DFT results

With PBE+D3(BJ), we obtain for trigonal ReMoS2Se2 in No. 156 a heat of formation of -0.55 eV/atom.
With DFT-r2SCAN, we obtain for GeMoO5 in Pmn21 (remark: doubtful: it includes the strain energy of another functional's geometry) a heat of formation of -1.75 eV/atom.
With DFT (LDA), we obtain for BaSn2O3 in P4/nmm (remark: doubtful: it includes the strain energy of another functional's geometry) a heat of formation of -1.75 eV/atom.
With DFT (LDA), we obtain for orthorhombic cadmium titanium oxide in No. 74 a heat of formation of -2.52 eV/atom. Measurements on CdTiO3 (R-3) find a formation enthalpy of -1231 kJ/mol, or -2.551 eV/atom (298 K, Barin's thermochemical tables).
With PET-OMat-S+D3(BJ) (machine-learned potential), we obtain for trigonal ordered In0.75Ga0.25Te0.25Se0.75 in No. 156 a heat of formation of -0.42 eV/atom.
With DFT-PBE, we obtain for rhombohedral HfW4CN4 in No. 160 (remark: doubtful: it includes the strain energy of another functional's geometry) a heat of formation of -0.12 eV/atom.
With MACE-MPA-0 (machine-learned potential), we obtain for trigonal ordered TaS0.25Se1.75 in No. 156 (remark: doubtful: it includes the strain energy of another functional's geometry) a heat of formation of -0.84 eV/atom.
With MACE-MPA-0 (machine-learned potential), we obtain for rhombohedral TiLa2CaO6 in No. 148 a heat of formation of -3.43 eV/atom.
Calculations on monoclinic SnHfSr2O6 in No. 12 with DFT-r2SCAN yield a heat of formation of -3.14 eV/atom.
With DFT (LDA), we obtain for rhombohedral Mg2GeHgO4 in No. 160 (remark: doubtful: it includes the strain energy of another functional's geometry) a heat of formation of -1.93 eV/atom.
Calculations on rhombohedral Cd7S4Se3 in No. 160 with DFT-PBEsol yield a heat of formation of -0.59 eV/atom.
Calculations on rhombohedral AlB3N2As2 in No. 160 with PET-OMat-S (machine-learned potential) yield a heat of formation of -0.25 eV/atom.
Calculations on PbSiC2 in P3m1 with PET-MAD-S 1.6 (machine-learned potential) yield a heat of formation of 0.84 eV/atom.
Calculations on monoclinic Bi4NiPdCs4 in No. 12 with WC yield a heat of formation of -0.37 eV/atom.
Calculations on orthorhombic AlSnCuAs2 in No. 47 with DFT-r2SCAN yield a heat of formation of 0.21 eV/atom.
Calculations on tetragonal Co4LuP2 in No. 136 with SCAN (remark: doubtful: it includes the strain energy of another functional's geometry) yield a heat of formation of -0.68 eV/atom.
Calculations on cubic Cs3PBr6 in No. 225 with DFT-PBEsol (remark: doubtful: it includes the strain energy of another functional's geometry) yield a heat of formation of -1.31 eV/atom.
With PET-OMAD-S (machine-learned potential), we obtain for orthorhombic Mo3W4 in No. 42 a heat of formation of 0.00 eV/atom.
With DFT (LDA), we obtain for monoclinic HgSCl in No. 11 (remark: doubtful: it includes the strain energy of another functional's geometry) a heat of formation of -0.40 eV/atom.
Calculations on hexagonal GeSb4Te7 in P-3m1 with DFT (LDA) yield a heat of formation of -0.12 eV/atom. Experimentally, it has a formation enthalpy of -135.32 kJ/mol (layered tetradymite-like, 298 K, silver-saturated, extrapolated from 455-505 K, EMF of galvanic cells).
Calculations on tetragonal AlRuN in No. 129 with BLYP (remark: doubtful: it includes the strain energy of another functional's geometry) yield a heat of formation of 0.23 eV/atom.
With DFT-r2SCAN, we obtain for tetragonal Au4LaLiGe4 in No. 99 (remark: doubtful: it includes the strain energy of another functional's geometry) a heat of formation of -0.36 eV/atom.
With PBE+D3(BJ), we obtain for orthorhombic ordered MoSe1.5Te0.5 in No. 31 a heat of formation of -0.56 eV/atom.
Calculations on trigonal Ni2CoSi6 in No. 164 with PET-OMat-S (machine-learned potential) yield a heat of formation of -0.41 eV/atom.
With SCAN, we obtain for rhombohedral AuLi2 in No. 160 (remark: doubtful: it includes the strain energy of another functional's geometry) a heat of formation of -0.30 eV/atom.
With SevenNet-l3i5 (machine-learned potential), we obtain for hexagonal IrMo in No. 187 a heat of formation of -0.23 eV/atom.
With PET-MAD-S 1.6 (machine-learned potential), we obtain for orthorhombic ordered Na2AgSb0.5As0.5 in No. 38 a heat of formation of -0.46 eV/atom.
With DFT (LDA), we obtain for cubic lanthanum cobalt manganese oxide in No. 225 a heat of formation of -2.79 eV/atom.
Calculations on SnPbZr2O6 in Pmm2 with DFT (LDA) yield a heat of formation of -2.81 eV/atom.
With SevenNet-l3i5 (machine-learned potential), we obtain for HfZrSi2O8 in C222 a heat of formation of -2.82 eV/atom.
With DFT (LDA), we obtain for rhombohedral ordered NbS1.5Se0.5 in No. 160 (remark: doubtful: it includes the strain energy of another functional's geometry) a heat of formation of -1.24 eV/atom.
With PET-OMat-S (machine-learned potential), we obtain for tetragonal Pt2Ni4FeMn in No. 115 a heat of formation of -0.21 eV/atom.